{"formula": "Al₂TaNbO₈", "sg": "Cm", "case": "-3% uniaxial strain along [010]", "xc": "DFT (PBEsol)", "longest Ta bond length in the first coordination shell [angstrom]": 2.271, "average transverse strain [%]": 0.849}
{"formula": "AlBNP", "sg": "P3m1", "case": "+2% biaxial strain in the (0001) plane", "xc": "PET-OMat-S (machine-learned potential)", "strain energy [meV per atom]": 11.11, "half-trace of the in-plane stress tensor (compression negative) [GPa]": 7.312}
{"formula": "C1b MnPtSn", "experiment": "a = 6.264 Å (diffraction)", "xc": "DFT (PBEsol)", "D_calc [g cm⁻³]": 10.68, "mean distance to the closest neighbouring atom [angstrom]": 2.650, "unit-cell edge length a [angstrom]": 6.120, "average Sn-site bond length (4 nearest neighbors) [angstrom]": 2.650}
{"formula": "CsBa2Co2F9", "sg": "R3m", "xc": "PBE+U", "magnetic moment [μ_B/atom]": 0.00}
{"formula": "Cs₂SiTe₄", "sg": "P1̄", "xc": "r2SCAN0", "calculated VBM–CBM gap [eV]": 2.78}
{"formula": "hexagonal-diamond germanium", "sg": "P6₃/mmc", "case": "-2% biaxial strain in the (0001) plane", "experiment": "unstrained Ge (4-layer polytype, P63/mmc): highest zone-centre phonon 299 cm⁻¹ (powder, Raman)", "xc": "GFN1-xTB (tight binding)", "remark": "without LO-TO splitting", "highest phonon wavenumber at q = 0 (without LO–TO splitting) [cm⁻¹]": 249}
{"formula": "Sc₃Si₆N₁₁", "sg": "P4bm", "xc": "DFT-LDA", "calculated lowest direct bandgap [eV]": 2.468}
{"formula": "Al₈C₃Si₃", "sg": "C2/m", "xc": "r2SCAN meta-GGA", "remark": "doubtful: it includes the strain energy of another functional's geometry", "formation enthalpy [eV/atom]": 0.15}
{"formula": "Cd₃Hg₃Zn₂Se₈", "sg": "Cmm2", "xc": "DFT (PBEsol)", "Hill shear modulus [GPa]": 17.00, "Young's modulus E in the Hill approximation [GPa]": 46.31, "ν_VRH": 0.362, "polycrystalline longitudinal sound velocity [km s⁻¹]": 3.457, "polycrystalline transverse sound velocity [km s⁻¹]": 1.606, "Debye temperature from elastic constants [K]": 180.0}
{"formula": "SnGeO4", "sg": "Cmmm", "case": "+1% biaxial strain in the (001) plane", "xc": "SevenNet-l3i5 (machine-learned potential)", "mean atomic volume [A^3/atom]": 11.3}
{"formula": "TiW", "sg": "Cmmm", "case": "-1% biaxial strain in the (001) plane", "xc": "WC", "DOS within ~0.2 eV of EF [states/eV per atom]": 1.376, "average vF [10⁵ m/s]": 4.127}
{"formula": "ordered Ga₀.₅Al₀.₅N", "sg": "P3m1", "xc": "PET-MAD-S 1.6+D3(BJ) (machine-learned potential)", "mean atomic volume [A^3/atom]": 10.8}
{"formula": "L12-ordered Au₃Cu", "case": "+1% uniaxial strain along [001]", "xc": "WC", "remark": "doubtful", "DOS within ~0.2 eV of EF [states/eV per atom]": 0.330}
{"formula": "HfWO₅", "sg": "Pmm2", "case": "-1% biaxial strain in the (001) plane", "xc": "r2SCAN meta-GGA", "unit-cell edge length a [angstrom]": 3.808, "b-axis lattice constant [angstrom]": 13.08, "cell parameter along the c axis [angstrom]": 3.900, "D_calc [g cm⁻³]": 7.564, "mean distance to the closest neighbouring atom [angstrom]": 1.875, "distance from oxygen to the closest atom in its first coordination shell [angstrom]": 1.759}
{"formula": "ordered Sn₀.₅Si₀.₅O₂", "sg": "P2₁2₁2", "xc": "DFT (PBEsol)", "bulk modulus B [GPa]": 238}
{"formula": "PdAu₅Al₆", "sg": "C2/m", "xc": "DFT (PBEsol)", "average Au-site bond length (8 nearest neighbors) [angstrom]": 2.734}